Computed values

With DFT (LDA), we obtain for rutile CrO₂ a magnetic moment of 0.67 μB per atom. Experimentally, CrO2 (P42/mnm) has a saturation moment per atom of 0.677 μB (0 K).
With DFT-PBEsol, we obtain for Hf_Ti in monoclinic TiNbSi₄ (C2, no. 5) (1 in 5) a density of states within about 0.4 eV of the Fermi level of 0.401 states/eV per atom.
With DFT (r2SCAN), we obtain for the (001) surface of MoAlB MAB phase (Cmcm) (4.6 Å film) a density of states within about 0.2 eV of the Fermi level of 0.615 states/eV per atom.
With hybrid DFT (HSE06), we obtain for a sheet of MgFeClI₂Br (remark: doubtful) a calculated band gap of 2.49 eV.
Calculations on P_S (site 2 of 4) in orthorhombic W₃MoS₈ (Pmm2, no. 25) (12.5% P) with r2SCAN+D3(BJ) yield a calculated widest gap near the Fermi level of 0.550 eV and a calculated gap between filled and empty levels of 0.000 eV. In the lab, Mo0.25W0.75S2 (alloy, P63/mmc) shows an optical gap of 1.9 eV (1 layer, reflectance contrast at room temperature).
Calculations on tetragonal ZrHfCN (I4̄m2, no. 119) with DFT-PBEsol yield a volume of 12.0 Å³ per atom.
With r2SCAN+D3(BJ), we obtain for tetragonal TaNbC₂ (P4/mmm, no. 123) (remark: without LO-TO splitting) a highest zone-center phonon of 618 cm⁻¹.
With MACE-MPA-0 (machine-learned potential), we obtain for orthorhombic HfZrO₄ (Pmmn, no. 59) a formation energy of -3.59 eV per atom.
Calculations on Ga substituting for Si (10-fold site) in CoNiSi4 (Pmmn) (1 in 16) with SevenNet-l3i5 (machine-learned potential) yield a substitution energy of 0.31 eV.
With LAK, we obtain for trigonal Fe₉In₂GeC₃ (P3̄m1, no. 164) (remark: doubtful: it includes the strain energy of another functional's geometry) a formation energy of 0.46 eV per atom.
With MACE-MPA-0 (machine-learned potential), we obtain for cubic Y₄Pt₄Sn₃Ge (P4̄3m, no. 215) a shear modulus (Hill average) of 18.90 GPa, a Young's modulus (Hill average) of 51.47 GPa, a highest zone-centre vibration of the computed cell of 159.6 cm⁻¹, a Poisson's ratio (Hill average) of 0.362, a longitudinal speed of sound in a polycrystal of 3.139 km/s and a transverse speed of sound in a polycrystal of 1.462 km/s.
With r2SCAN+D4, we obtain for triclinic Al₂In₄P₂As₃Sb (P1, no. 1) a hole mass (harmonic mean over directions) of 0.193 m_e.
Calculations on Sc_Zr in tetragonal Zr₂Si (I4/mcm, no. 140) (1 in 16) with DFT-PBEsol yield a substitution energy of 0.45 eV.
Calculations on rhombohedral In₂AlGaS₆ (R3, no. 146) with SCAN yield an electron effective mass of 0.12 electron masses.
With PBE+D3, we obtain for the (100) surface of Cu3Al4 (C2/m) (8.8 Å film) a work function of 4.29 eV.
Calculations on a (0001) film of Ag (about 7 Å thick, with In for the outermost Ag) with DFT-PBE (remark: doubtful) yield a density of states within about 0.2 eV of the Fermi level of 0.297 states/eV per atom.
Calculations on V_Ge[0] in cubic Ta₄GeC₃ (P4̄3m, no. 215) (64-atom cell, from the pure elements) with optB88-vdW (remark: doubtful: it includes the strain energy of another functional's geometry) yield a formation energy of 1.63 eV.
Calculations on the (112̄0) face of rhombohedral InGaS₃ (R3c, no. 161) (6.4 Å film) with DFT (r2SCAN) yield an ionization energy of 6.50 eV.
Calculations on cubic VCr (Pm3̄m, no. 221) with DFT-PBEsol yield a volume of 11.9 Å³ per atom.
Calculations on V_Te[0] (site 1 of 4) in a sheet of Sb₄AsTe₄Br (20-atom cell) with DFT (r2SCAN) (remark: doubtful) yield an ionization energy of 5.48 eV.
Calculations on the (0 1 0) face of monoclinic TiPdSi₂ (P2₁/m, no. 11) (7.1 Å film) with DFT-PBEsol yield a density of states within about 0.2 eV of the Fermi level of 0.637 states/eV per atom.
With PET-OMat-S+D3(BJ) (machine-learned potential), we obtain for hexagonal Ga₂TeS (P6̄m2, no. 187) a volume of 25.4 Å³ per atom.
With DFT-PBEsol, we obtain for a (11-20) film of GaAlN₂ (about 8 Å thick, with Sc for the outermost Ga) an electron affinity of 2.11 eV.
Calculations on triclinic In₅Ga₃O₁₂ (P1, no. 1) with DFT (LDA) (remark: doubtful: it includes the strain energy of another functional's geometry) yield a formation energy of -1.99 eV per atom.
With DFT-PBEsol, we obtain for the (100) surface of MgZn4S5 (I-4) (8.6 Å film) a calculated smallest direct gap of 1.705 eV.
Calculations on cubic GeTe (Fm3̄m, no. 225) with PET-OMAD-S (machine-learned potential) yield a volume of 25.6 Å³ per atom. As measured, GeTe (Fm-3m) has a volume of 26.81 Å³/atom (diffraction).
With DFT-PBEsol, we obtain for the (0 0 1) face of rocksalt ZrN (Fm3̄m, no. 225) (18.2 Å film) a surface energy of 1.57 J/m².
With HSE06@PBE, we obtain for InAlPAs (R3m) a calculated band gap of 1.52 eV.
With DFT (r2SCAN), we obtain for trigonal InAlAsSb (P3m1, no. 156) a density of states within about 0.4 eV of the Fermi level of 0.035 states/eV per atom.
Calculations on Ba2SrO3 (P-3m1) with DFT-PBE yield a lattice constant a of 3.864 Å and a lattice constant c of 9.498 Å.
Calculations on rhombohedral InGaPSb (R3m, no. 160) with DFT-PBE yield a density of states within about 0.2 eV of the Fermi level of 0.153 states/eV per atom and a mean Fermi velocity of 3.621 10⁵ m/s.
Calculations on rhombohedral In₅P₄Sb (R3m, no. 160) with PET-OMAD-S+D3(BJ) (machine-learned potential) yield an elastic constant C44 of 12.18 GPa.